Calculated properties

Crystal  Symmetry  System  observed  Method  Remark  Result
Tl2Cu2SnTe4  Fmm2, orthorhombic  -  -  a search for surface states (r2SCAN+rVV10)  may differ on a face or cut of like energy; a narrow gap among heavy atoms, without spin-orbit coupling  computed energy depth to which empty surface states extend into the bandgap 0.00 eV; computed extent of occupied surface states into the band gap 0.01 eV; computed portion of the bandgap spanned by surface states 0.01 eV
NdIr2Zn9  I41/amd  (112) surface  -  r²SCAN  -  surface energy γ 1.29 J m⁻²
BaPtGe3  I4mm  -  volume 21.31 Å³/atom (293 K, diffraction)  r²SCAN  -  mean atomic volume 21.7 Å3/atom
MgB7  Imma  interstitial F  -  r²SCAN  may include the filling of a band  Eb of one added F atom 1.49 eV
CsSnSbTe3  P21/m, monoclinic  start: r²SCAN  -  G₀W₀@r2SCAN  -  minimum direct G0W0 band gap (r2SCAN starting point) 1.37 eV; Eg,dir − Eg (G0W0 on r2SCAN) 0.04 eV
YHf3N  Pmn21, orthorhombic  -  -  r²SCAN  -  incompressibility 102 GPa
SrCa7Hf12O32  Cm, monoclinic  -  -  r²SCAN  -  ΔEf -3.62 eV/atom
LiDy2Pd5  I4/mmm, tetragonal  -  -  r²SCAN  -  incompressibility 120 GPa
(10-10) Ni3Se8 surface  R-3, rhombohedral  -  -  RPBE  -  RPBE adsorption energy of H 0.13 eV; RPBE adsorption energy of O 1.82 eV; RPBE adsorption energy of H relative to that of O -1.69 eV
Fe4AlSi3  P4/mmm, tetragonal  -  -  r²SCAN  -  incompressibility 260 GPa
Cs3In2I7  I4/mmm, tetragonal  -  -  r2SCANh  -  mass density 4.37 g cm⁻³; decomposition energy (negative if stable) 50 meV atom⁻¹
Y3Ge4  Cmcm  (010) surface  -  r²SCAN  -  surface energy γ 0.93 J m⁻²